Experimentally, Pb3O4 (P42/mbc) has a formation enthalpy of -734.7 kJ/mol (tetragonal, 298 K). Pb3O4 (P42/mbc) was studied in HSE06 hybrid DFT (remark: doubtful: it includes the strain energy of another functional's geometry), where its ΔEf equals -1.0 eV/atom.
The (10-10) surface of Sc3RhAl3Si2 (P-62m) (22.8 Å film) was studied in vdW-DF3-opt2 (remark: doubtful: it includes the strain energy of another functional's geometry), where its γ_surf equals 1.7 J/m².
Within DFT (PBEsol), tetragonal ScHf4Zn5 (P4/mmm) is found to have a ΔEf of -0.2 eV/atom.
Within DFT (PBEsol), a (100) film of Rb2CdF2Cl2 (ca. 9 Å thick, in the ordered crystal's own setting) is found to have a computed minimum direct band gap of 3.881 eV.
The (100) surface of RhGa3 (P42/mnm) (6.5 Å film) was studied in HSE06 hybrid DFT, where its computed energy band gap equals 0.0 eV.
Within DFT-LDA, a cobalt substitutional in rhombohedral Bi (R-3m) (1 out of 32) (remark: doubtful) is found to have a density of states N(E) averaged over approximately EF ± 0.4 eV of 0.393 states/eV per atom.
The (11-20) surface of CaMg2PBi (P3m1) (4.5 Å film) was studied in HSE06 hybrid DFT, where its E_vac − E_CBM equals 2.9 eV.
Within HISS, monoclinic BaHfAs2 (C2/m) is found to have a computed energy band gap of 0.0 eV.
orthorhombic IrRh3Al12 (Imm2) was studied in PET-MAD-S 1.6 (machine-learned potential), where its average volume per atom equals 15 Å^3/atom.
Within r2SCAN meta-GGA, trigonal SrIrCoO6 (11-20) (P312) (film 5.1 angstroms in thickness) (remark: doubtful) is found to have a γ_surf of 0.9 J/m².
rhombohedral CdCN2 (10-10) (R-3m) (film 6.1 angstroms in thickness) was studied in r2SCAN+D3(BJ), where its computed minimum direct band gap equals 0.810 eV.
Chromium replacing vanadium (6-fold site) in rhombohedral Ta4V9 (R-3m) (1 out of 36) was studied in vdW-DF2, where its density of states N(E) averaged over approximately EF ± 0.4 eV equals 1.256 states/eV per atom.
A neutral ruthenium vacancy defect in trigonal Ru2BiO6 (P-31m) (27-atom simulation cell) was studied in optPBE-vdW, where its density of states N(E) averaged over approximately EF ± 0.4 eV equals 0.650 states/eV per atom.
In the lab, Be2H4BNO3F2 (R32) shows an optical gap of 8.12 eV (UV absorption edge). Within r2SCAN+D3(BJ), rhombohedral Be2H4BNO3F2 (R3) is found to have a computed largest Eg near the Fermi energy of 6.752 eV and a computed occupied-unoccupied gap of 6.752 eV.
In experiments on ZrTe5 (Cmcm), the optical gap is 0.03 eV (single crystal, 3e+16 carriers per cm³, low-carrier sample A, absorption onset well above the 6 meV band gap, optical conductivity). Within sX-LDA, orthorhombic ZrTe5 (Cmcm) is found to have a computed energy band gap of 0.0 eV.
Within BLYP, silicon replacing aluminum (site 1 of 2) in tetragonal GaAl3As4 (I-42m) (1 out of 15) (remark: doubtful: it includes the strain energy of another functional's geometry) is found to have a substitutional energy of 2.6 eV.